Simulation summary

Crystal  Symmetry  System  experiment  Theory  Remark  Result
zinc-blende CdS  F-43m  -  CdS (F-43m): highest zone-centre phonon = 246 cm⁻¹ (film, 4.1 nm, 100 K, in situ resonant Raman)  DFT-PBEsol  without LO-TO splitting  ω_max(Γ) 232 cm-1
CdZnGe4O10  Amm2  -0.8% biaxial strain in the (001) plane  -  DFT-r2SCAN  -  electron effective mass m* 0.24 mₑ
Mo3 Nb2 W2  R3m  P = 20 GPa  -  DFT-PBEsol  -  volume 15.3 Å^3/atom
ZrSi2N4  P21/m  -  -  optB88-vdW  -  formation energy -1.23 eV per atom
silver  -  -  volume = 16.87 Å³/atom (diffraction)  DFT-PBEsol  -  volume 16.6 Å^3/atom
Ga1 N6 Sc5  P3m1  at the lattice parameters of In5GaN6  -  MACE-MPA-0+D3(BJ) (machine-learned potential)  -  incompressibility 87 GPa
copper indium oxide  P4mm  P = 3 GPa  -  DFT-PBE  -  lattice parameter along the a axis 3.959 Å; c 3.130 Å; mass density 7.120 g/cm³; nearest-neighbor distance averaged over all atoms 2.068 Å; shortest Cu–neighbor distance in the first coordination shell 1.989 Å; longest Cu bond length in the first coordination shell 1.989 Å
Cd4 S1 Se2 Te1  Cm  -3% axial strain in the [010] direction  -  PET-MAD-S 1.6 (machine-learned potential)  -  strain-induced change in total energy 3.649 meV/atom; uniaxial stress (tension positive) -1.324 GPa
cubic cesium germanium bromide  -  -  -  DFT-r2SCAN  -  incompressibility 26 GPa
Al1 As1 Ga3 P3  Cm  +1.5% equibiaxial strain in (010)  -  MACE-MPA-0 (machine-learned potential)  -  strain-induced change in total energy 4.811 meV/atom; ⟨σ∥⟩ (tension positive) 2.363 GPa
Ga2Se3  P6122  at 6 GPa  -  DFT-PBEsol  -  hole eff. mass (directional harmonic avg.) 0.507 mₑ
NiAs-type MoN  P63/mmc  -  MoN (P63mc): volume = 10.01 Å³/atom (diffraction)  PET-OMAD-S (machine-learned potential)  -  volume 9.8 Å^3/atom
rhombohedral bismuth ferrite  R3c  +3% axial strain in the [0001] direction  unstrained BiFeO3 (perovskite, R3c): ordered moment = 3.7 μB (for Fe, neutron diffraction)  DFT (LDA)  not the ground state  DOS within ~0.2 eV of EF 0.744 states/eV per atom; spin polarization P close to the Fermi level -50.61 %; largest on-site spin moment 3.500 Bohr magnetons
Mo1 N2 Ti1  P-6m2  +1.5% axial strain in the [0001] direction  -  PET-MAD-S 1.6 (machine-learned potential)  -  volume 9.9 Å^3/atom
Mg2 O3 Zn1  Immm  -1.6% equibiaxial strain in (010)  -  DFT-PBEsol  -  strain-induced change in total energy 5.158 meV/atom; ⟨σ∥⟩ (tension positive) -5.459 GPa
CdZnSeTe  Pmm2  -1.6% biaxial strain in the (100) plane  -  DFT-PBE  -  strain-induced change in total energy 4.137 meV/atom; ⟨σ∥⟩ (tension positive) -1.300 GPa
B2 In2 N3 P1  Cm  -  -  rev-vdW-DF2  -  volume 12.5 Å^3/atom
Eu1 O6 Sr1 Ti2  I-42m  +1% equibiaxial strain in (100)  -  DFT-PBEsol  -  largest on-site spin moment 6.432 Bohr magnetons; strain-induced change in total energy 2.440 meV/atom; ⟨σ∥⟩ (tension positive) 3.570 GPa
Ge1 Si1  I-4m2  +3% axial strain along [110] at fixed cross-section  Si0.5Ge0.5 (diamond-type random alloy, Fd-3m): highest zone-centre phonon = 490 cm⁻¹ (film, 300 K, Raman scattering)  Tersoff (force field)  without LO-TO splitting  ω_max(Γ) 488 cm-1
WC-type vanadium nitride  P-6m2  -  -  DFT-PBE  -  mean Fermi speed 2.434 10⁵ m/s
cubic SrTiO3  Pm-3m  +1.5% biaxial strain in the (001) plane, other dimensions held  unstrained SrTiO3 (cubic perovskite, Pm-3m): band gap = 3.2 eV  GW (G0W0@PBE)  -  theoretical energy band gap 3.18 eV
Hf1 O8 Si2 Sn1  I-4m2  (110) in-plane biaxial strain of +3%, no out-of-plane cell relaxation  -  DFT-PBE  doubtful  strain-induced change in total energy 27.37 meV/atom
Mo2 S3 Se1  P-6m2  -  -  HSE06@PBE  -  theoretical lowest direct bandgap 1.522 eV
Ag1 Al1 Au4  P-6m2  -  -  PET-OMat-S (machine-learned potential)  -  second-order elastic constant C11 149.7 GPa; second-order elastic constant C12 136.4 GPa; second-order elastic constant C13 83.18 GPa; second-order elastic constant C33 189.1 GPa; second-order elastic constant C44 -2.29 GPa